Simulation summary

1. CoPd2PtNi4 (P4/mmm): SevenNet-l3i5 (machine-learned potential) GH 69.56 GPa, E_Hill 187.5 GPa, second-order elastic constant C11 278.8 GPa, second-order elastic constant C12 171.3 GPa, second-order elastic constant C13 180.1 GPa, second-order elastic constant C33 232.5 GPa
2. ordered Sr2Zn0.5Cd0.5Ge2OS6 (P-4): r²SCAN GH 21.98 GPa, E_Hill 57.06 GPa, second-order elastic constant C11 81.44 GPa, second-order elastic constant C12 36.28 GPa, second-order elastic constant C13 26.18 GPa
3. Ba2 Ca2 Cu1 Zn1 (Amm2): PET-OMat-S (machine-learned potential) GH 9.36 GPa, E_Hill 23.85 GPa, Hill-averaged Poisson ratio 0.273, vL (polycrystal) 2.898 km/s, transverse elastic wave velocity in the polycrystal 1.618 km/s, Debye temperature derived from elastic moduli 160.3 K
4. N2 O1 Ti3 (C2/m), at the lattice parameters of Ti3C2O: MACE-MPA-0 (machine-learned potential) GH 103.8 GPa, E_Hill 264.4 GPa, Hill-averaged Poisson ratio 0.274, vL (polycrystal) 8.047 km/s, transverse elastic wave velocity in the polycrystal 4.491 km/s, Debye temperature derived from elastic moduli 688.9 K
5. B4 Cr1 Y1 (Cmmm): PET-OMat-S (machine-learned potential) GH 200.4 GPa, E_Hill 454.8 GPa, Hill-averaged Poisson ratio 0.135, vL (polycrystal) 9.527 km/s, transverse elastic wave velocity in the polycrystal 6.189 km/s, Debye temperature derived from elastic moduli 946.2 K
6. Ce1 Ru2 Sb2 (I4/mmm): PET-OMat-S (machine-learned potential) GH 43.50 GPa, E_Hill 113.9 GPa, second-order elastic constant C11 147.9 GPa, second-order elastic constant C12 86.10 GPa, second-order elastic constant C13 66.28 GPa, second-order elastic constant C33 163.9 GPa
7. CsKZn2As2 (P-3m1): PET-OMat-S (machine-learned potential) GH 20.18 GPa, E_Hill 48.60 GPa, second-order elastic constant C11 80.16 GPa, second-order elastic constant C12 19.06 GPa, second-order elastic constant C13 6.11 GPa, second-order elastic constant C33 40.96 GPa
8. ordered Y3Sc0.5In0.5N4 (C2/m): SevenNet-0 (machine-learned potential) GH 82.54 GPa, E_Hill 210.6 GPa, Hill-averaged Poisson ratio 0.276, vL (polycrystal) 6.742 km/s, transverse elastic wave velocity in the polycrystal 3.750 km/s, Debye temperature derived from elastic moduli 513.0 K
9. Cd1 Hg5 S2 Te4 (P3m1): r²SCAN GH 13.51 GPa, E_Hill 36.72 GPa, second-order elastic constant C11 66.01 GPa, second-order elastic constant C12 33.72 GPa, second-order elastic constant C13 29.73 GPa, second-order elastic constant C33 73.11 GPa
10. C6H12Bi2O8 (P-1): MACE-MPA-0+D3(BJ) (machine-learned potential) (remark: doubtful: it relaxed to a cell whose proportions differ from the given one's by over 8%) GH 5.36 GPa, E_Hill 14.24 GPa, Hill-averaged Poisson ratio 0.329
11. CO2-I: r²SCAN+rVV10 GH 5.95 GPa, E_Hill 15.44 GPa, relative total energy (Cmce phase taken as zero) -8.60 meV atom⁻¹, Hill-averaged Poisson ratio 0.297 [measured: Young's modulus 13.12 GPa (solid, 80 K), Poisson's ratio 0.26 (80 K)]
12. Au4 Pd3 Ti2 (C2/m): PET-MAD-S 1.6 (machine-learned potential) GH 53.07 GPa, E_Hill 142.5 GPa, Hill-averaged Poisson ratio 0.342, vL (polycrystal) 3.992 km/s, transverse elastic wave velocity in the polycrystal 1.956 km/s, Debye temperature derived from elastic moduli 259.5 K
13. Co3 Mn2 (R-3m): PET-OMat-S (machine-learned potential) GH 84.19 GPa, E_Hill 207.7 GPa, second-order elastic constant C11 261.4 GPa, second-order elastic constant C12 78.59 GPa, second-order elastic constant C13 57.18 GPa, second-order elastic constant C33 260.5 GPa
14. Cd4 Hg1 S6 Zn1 (P3m1): Stillinger-Weber (force field) GH 37.61 GPa, E_Hill 95.40 GPa, second-order elastic constant C11 122.5 GPa, second-order elastic constant C12 43.29 GPa, second-order elastic constant C13 39.93 GPa, second-order elastic constant C33 126.4 GPa
15. LiNbCl6 (R-3): PBEsol GH 10.49 GPa, E_Hill 25.23 GPa, second-order elastic constant C11 24.74 GPa, second-order elastic constant C12 4.82 GPa, second-order elastic constant C13 8.77 GPa
16. Be3 Mg3 Se5 Te1 (P3m1): PET-OMat-S+D3(BJ) (machine-learned potential) GH 23.36 GPa, E_Hill 61.66 GPa, second-order elastic constant C11 91.40 GPa, second-order elastic constant C12 35.95 GPa, second-order elastic constant C13 34.35 GPa, second-order elastic constant C33 125.4 GPa
17. Pd6 Ta1 Zn1 (P-6m2): PET-OMat-S (machine-learned potential) GH 52.17 GPa, E_Hill 142.8 GPa, second-order elastic constant C11 260.1 GPa, second-order elastic constant C12 135.6 GPa, second-order elastic constant C13 135.6 GPa, second-order elastic constant C33 300.1 GPa
18. ordered PbMgS0.5Se1.5 (P4mm): PBEsol GH 26.73 GPa, E_Hill 69.02 GPa, second-order elastic constant C11 94.28 GPa, second-order elastic constant C12 47.07 GPa, second-order elastic constant C13 22.57 GPa
19. Br6 Li2 Re1 (P-31m): rVV10 (remark: not the ground state) GH 8.79 GPa, E_Hill 22.68 GPa, second-order elastic constant C11 43.88 GPa, second-order elastic constant C12 13.00 GPa, second-order elastic constant C13 6.73 GPa, second-order elastic constant C33 27.52 GPa
20. Ba2 Bi1 Br1 (R-3m), at the lattice parameters of Ba2BiI: PBEsol GH 9.10 GPa, E_Hill 22.73 GPa, second-order elastic constant C11 32.62 GPa, second-order elastic constant C12 11.41 GPa, second-order elastic constant C13 8.40 GPa
21. wolframite-type GaTaO4: PET-OMAD-S (machine-learned potential) GH 86.20 GPa, E_Hill 226.9 GPa, Hill-averaged Poisson ratio 0.316, vL (polycrystal) 6.254 km/s, transverse elastic wave velocity in the polycrystal 3.242 km/s, Debye temperature derived from elastic moduli 491.5 K
22. SnZnSe2 (P4/mmm): PET-OMAD-S (machine-learned potential) GH 25.67 GPa, E_Hill 67.68 GPa, second-order elastic constant C11 93.63 GPa, second-order elastic constant C12 58.32 GPa, second-order elastic constant C13 33.36 GPa, second-order elastic constant C33 121.5 GPa
23. Ag1 Te2 Ti1 (Cm): MACE-MPA-0 (machine-learned potential) GH 14.80 GPa, E_Hill 40.23 GPa, second-order elastic constant C11 58.94 GPa, second-order elastic constant C12 27.33 GPa, second-order elastic constant C13 50.52 GPa, second-order elastic constant C33 107.2 GPa
24. ordered Cd0.5Zn0.5Te0.25S0.75 (Cm): MACE-MPA-0 (machine-learned potential) GH 19.11 GPa, E_Hill 50.98 GPa, Hill-averaged Poisson ratio 0.334, vL (polycrystal) 4.016 km/s, transverse elastic wave velocity in the polycrystal 2.007 km/s, Debye temperature derived from elastic moduli 228.2 K